crystal, space group, case, functional, remark, result, lab value
CuAlF6, R-3, -, PBEsol, -, calculated band-gap energy 1.10 eV, -
TiTa2Si3C6, P3m1, +1.2% shear strain between [0001] and [11-20], MACE-MPA-0 (machine-learned potential), without LO-TO splitting, maximum zone-center phonon frequency (no LO-TO splitting) 691 cm^-1, -
PbZnF6, R-3, -, AM05, without LO-TO splitting, maximum zone-center phonon frequency (no LO-TO splitting) 493 cm^-1, -
SrGeBr6, Fm-3m, -, HSE06, -, incompressibility 19 GPa, -
SnMgBr6, R-3, +1.5% biaxial strain in the (0001) plane, HSE06, -, cell volume per atom 29.8 A^3/atom, -
CrNb5, Cmmm, -2.4% biaxial strain in the (010) plane, r2SCAN, -, lowest zone-center optical phonon frequency (negative if imaginary) 117.1 cm^-1, -
TaTlK2Se4, I-42m, -3.6% biaxial strain in the (001) plane, PBEsol, without LO-TO splitting, maximum zone-center phonon frequency (no LO-TO splitting) 271 cm^-1, -
GaCuNiRu, F-43m, -, vdW-DF2, without LO-TO splitting, maximum zone-center phonon frequency (no LO-TO splitting) 198 cm^-1, -
LaHS2, P2_1/m, -3% uniaxial strain along [100], HSE06, -, distance from hydrogen to the furthest atom in its first coordination sphere 1.341 angstrom; average transverse strain 1.154 %, -
ilmenite-type NbNaO3, R-3, -2% biaxial strain in the (0001) plane, PBEsol, -, cell volume per atom 12.5 A^3/atom, unstrained NbNaO3 (R-3): volume = 12.83 Å³/atom (diffraction)
AlZr2, I4/mmm, -, EAM (force field), -, cell volume per atom 21.9 A^3/atom, -
Al2InNAs2, Immm, -, r2SCAN, doubtful: it relaxed to a cell whose proportions differ from the given one's by over 8%, cell volume per atom 16.0 A^3/atom, -